With PBE+U, we obtain for Rb2V2Ga2O7 in Imm2, no. 44 a lattice parameter a of 5.986 Å, a unit-cell parameter b of 8.987 Å and a c of 10.43 Å. Calculations on HfMoPt8 in P-1, no. 2 with DFT (PBEsol) yield a lattice parameter a of 4.833 Å, a unit-cell parameter b of 4.838 Å, a c of 7.363 Å, a mass per unit volume of 19.86 g/cm^3, a mean NN distance of 2.744 Å and a shortest Mo–X distance (X in the first shell) of 2.754 Å. With DFT (PBE), we obtain for AlTaO4 (aluminum tantalate) in I-4m2, no. 119 (ε_biax = -3% in the (001) plane) a lattice parameter a of 3.723 Å, a c of 9.948 Å, a mass per unit volume of 6.549 g/cm^3, a mean NN distance of 1.924 Å, a shortest O–X distance (X in the first shell) of 1.915 Å and a first-shell O bond distance (max.) of 2.039 Å. When unstrained AlTaO4 (alumotantite, Pbcn) is measured, the density is 7.47 g/cm³. Calculations on Mg2Zn2SSe3 in P3m1 (+1% biaxial strain in the (0001) plane) with DFT (PBEsol) yield a lattice parameter a of 4.079 Å, a c of 13.12 Å, a mass per unit volume of 3.936 g/cm^3, a mean NN distance of 2.445 Å, a shortest Zn–X distance (X in the first shell) of 2.326 Å and a first-shell Zn bond distance (max.) of 2.480 Å. With PBE+U, we obtain for LaSVO6 in C2/c, no. 15 a lattice parameter a of 5.080 Å, a unit-cell parameter b of 8.560 Å, a c of 10.10 Å and a conventional unit cell angle β of 91.10 degrees. Calculations on ordered ZnSe0.8Te0.2 in I-4m2, no. 119 with DFT (PBE) yield a lattice parameter a of 4.127 Å, a c of 29.04 Å, a mass per unit volume of 5.172 g/cm^3 and a mean NN distance of 2.511 Å. Calculations on SbSBr in Pnma (+1% biaxial strain in the (010) plane) with PBE+D3(BJ) yield a lattice parameter a of 8.262 Å, a unit-cell parameter b of 3.914 Å, a c of 9.822 Å, a mass per unit volume of 4.888 g/cm^3, a mean NN distance of 2.656 Å and a shortest Sb–X distance (X in the first shell) of 2.514 Å. In experiments on SbSBr (Pnma), a = 8.2, b = 3.95, c = 9.7 Å (diffraction, on the paper's own axes). In experiments on unstrained SbSBr (Pnma), the density is 4.94 g/cm³ (298 K, X-ray). With PBE+U, we obtain for FeCo2MoO6 in R3, no. 146 a lattice parameter a of 5.138 Å and a c of 14.06 Å. Calculations on WMo2VTe8 in Pm (-1.2% biaxial strain in the (001) plane) with PBE+D3(BJ) yield a lattice parameter a of 6.243 Å, a unit-cell parameter b of 3.428 Å, a c of 13.23 Å, a mass per unit volume of 8.507 g/cm^3, a mean NN distance of 2.710 Å and a shortest Te–X distance (X in the first shell) of 2.658 Å. Calculations on ZrCo6Ge6 in P6/mmm, no. 191 with DFT (PBE) yield a lattice parameter a of 5.068 Å, a c of 7.778 Å, a mass per unit volume of 8.451 g/cm^3, a mean NN distance of 2.458 Å, a shortest Ge–X distance (X in the first shell) of 2.432 Å and a first-shell Ge bond distance (max.) of 2.644 Å. As measured, it has a = 5.061, c = 7.808 Å (diffraction) and a density of 8.45 g/cm³. Calculations on HfSiC2 in P63mc (+0.8% biaxial strain in the (0001) plane) with DFT (PBEsol) yield a lattice parameter a of 3.369 Å, a c of 10.65 Å, a mass per unit volume of 7.318 g/cm^3, a mean NN distance of 1.948 Å, a shortest Hf–X distance (X in the first shell) of 2.079 Å and a first-shell Hf bond distance (max.) of 2.224 Å. With DFT (PBEsol), we obtain for MgZnO2 in Pmn21 a lattice parameter a of 3.269 Å, a unit-cell parameter b of 5.607 Å, a c of 5.175 Å, a mass per unit volume of 4.260 g/cm^3, a mean NN distance of 1.969 Å and a min. NN distance for Zn of 1.972 Å. Calculations on Rb2Li3CrO4 in Ibam, no. 72 with PBE+U yield a lattice parameter a of 4.977 Å, a unit-cell parameter b of 10.23 Å and a c of 11.38 Å. Calculations on Pt5NiGe3Si in Amm2, no. 38 (-3% uniaxial deformation along [100]) with DFT (PBEsol) yield a lattice parameter a of 7.144 Å, a unit-cell parameter b of 3.515 Å, a c of 12.10 Å, a mass per unit volume of 13.99 g/cm^3, a mean NN distance of 2.447 Å and a shortest Ge–X distance (X in the first shell) of 2.445 Å. With r2SCAN meta-GGA, we obtain for Sr4CuCoN4 in C2/m, no. 12 a lattice parameter a of 13.11 Å, a unit-cell parameter b of 3.833 Å, a c of 7.605 Å, a mass per unit volume of 4.814 g/cm^3, a mean NN distance of 2.086 Å and a conventional unit cell angle β of 107.3 degrees. With DFT (PBE), we obtain for Mg5ZnO6 in C2/m, no. 12 (ε_biax = -0.75% in the (010) plane) a lattice parameter a of 15.54 Å, a unit-cell parameter b of 3.027 Å, a c of 5.180 Å, a mass per unit volume of 4.090 g/cm^3, a mean NN distance of 2.107 Å and a shortest O–X distance (X in the first shell) of 2.097 Å.